Formula, Space group, System, Functional, Remark, Result, expt.
Cu2ZnGeTe4, #82, +0.5% biaxial strain in the (110) plane, HISS, -, computed min. direct gap 1.257 eV; ΔE vs. the undeformed cell 0.457 meV per atom; mean in-plane stress σ_∥ (positive = tensile) 0.540 GPa, -
Hg2Zn4Se3Te3, P3m1, -, PBE0, -, computed min. direct gap 0.842 eV, -
MgB2GeO6, R-3, +3% biaxial strain in the (11-20) plane, GGA-PBEsol, -, computed min. direct gap 4.167 eV, -
YHfNbO6, #163, on the lattice of LaHfNbO6, HSE, -, computed min. direct gap 5.081 eV, -
MgHgZn2S4, R3m, -, HSE, -, computed min. direct gap 1.945 eV, -
Tl2SnZn2Te4, #12, on the lattice of Cs2SnZn2Te4, HSE, -, computed min. direct gap 1.358 eV, -
BN, F-43m, +1.6% biaxial strain in the (110) plane, TASK, -, computed min. direct gap 9.855 eV, "BN (hexagonal (layered), P63/mmc): smallest direct gap = 6.42 eV (film, 300 K, photocurrent excitation spectroscopy)"
CsKBe2Br6, #8, "+1.5% biaxial strain in the (100) plane, other dimensions held", MN12-SX, -, computed min. direct gap 4.812 eV, -
full-Heusler TiFe2Ge, Fm-3m, -, LDA, doubtful: the gap is so narrow that the bands may be crossed or inverted, computed min. direct gap 0.082 eV, -
CaCd3O4, Pmmm, -, HSE, -, computed min. direct gap 1.655 eV, -
NaZnSeH, #166, -, DSH, -, computed min. direct gap 4.272 eV, -
NaH3N3C3O3Cl, #160, -, HLE16, -, computed min. direct gap 4.598 eV, -
MgHfF6, #225, -, HSE, -, computed min. direct gap 9.731 eV, -
Li3PS3, #160, -, evGW0@r2SCAN, -, computed min. direct gap 4.668 eV, -
SiGe7, #115, -1% uniaxial strain along [110], HISS, -, computed min. direct gap 1.330 eV; ΔE vs. the undeformed cell 0.825 meV per atom; uniaxial stress σ (positive in tension) -1.198 GPa, -
La2CN2O2, #164, -, optB88-vdW+U, -, computed min. direct gap 3.770 eV, -
Cs2La2SSe3, P3m1, +1.5% biaxial strain in the (0001) plane, BLYP, -, computed min. direct gap 2.665 eV, -
GaAlB2N4, #160, at 9 GPa, r2SCAN-L, -, computed min. direct gap 3.825 eV, -
NaAlSe2, #5, -2.4% uniaxial strain along [010], RS-DDH, -, computed min. direct gap 5.076 eV, -
Pb3Zn2S3Te2, #160, on the lattice of Pb3Cd2S3Te2, BEEF-vdW, "doubtful: the cells may differ in a second way, such as a distortion that only some of them made, so their differences needn't come from the stated change", computed min. direct gap 0.320 eV, -
K5PS, #123, -, HSE, -, computed min. direct gap 1.255 eV, -
Rb2KTeH, P4/mmm, -, HSE, -, computed min. direct gap 3.477 eV, -
MgGeN2, #160, -, HSE, -, computed min. direct gap 1.467 eV, "MgGeN2 (Pna21): band gap = 4.28 eV (film, optical transmittance)"
ScPbIO6, P312, -, r²SCAN, -, computed min. direct gap 2.438 eV, -